DFT results

Compound & Space group & Case & Theory & Volume [Å3/atom] & observed \\
\hline
YPdGa & P-62m & -0.8% biaxial strain in the (0001) plane & PBEsol & 18.9 & - \\
In$_6$N$_2$P$_3$Sb & Pm & +0.5% biaxial strain in the (010) plane & PBEsol & 22.9 & - \\
ramsdellite titanium dioxide & Pnma & +1% biaxial strain in the (100) plane & SevenNet-0 (machine-learned potential) & 11.9 & unstrained TiO2 (Pnma): volume = 11.43 Å³/atom (diffraction) \\
Pd$_2$CoSn$_4$ & C2/m & - & PET-MAD-S 1.6 (machine-learned potential) & 19.9 & - \\
Hf$_3$ZrC$_2$S$_2$ & P3m1 & - & PBEsol & 14.6 & - \\
Ge5Si3C6 & Cm & +2% biaxial strain in the (001) plane & r2SCAN & 13.2 & - \\
CsKNa$_2$Hg$_4$P$_4$ & I4mm & - & PBEsol & 26.1 & - \\
Co3PtNi2 & P2/m & +0.75% uniaxial strain along [010] & PBEsol & 11.4 & - \\
In7PAs4Sb2 & R3m & - & HSE06 & 29.9 & - \\
C$_4$H$_5$N$_2$O$_3$P & P2$_1$/c & - & rVV10 & 10.5 & volume = 10.90 Å³/atom (293 K, diffraction) \\
C$_3$H$_5$AuFAs & P2$_1$/m & - & rVV10 & 10.0 & - \\
Cu$_8$Ga & I4/mmm & -1% uniaxial strain along [001] & PET-OMat-S (machine-learned potential) & 12.1 & - \\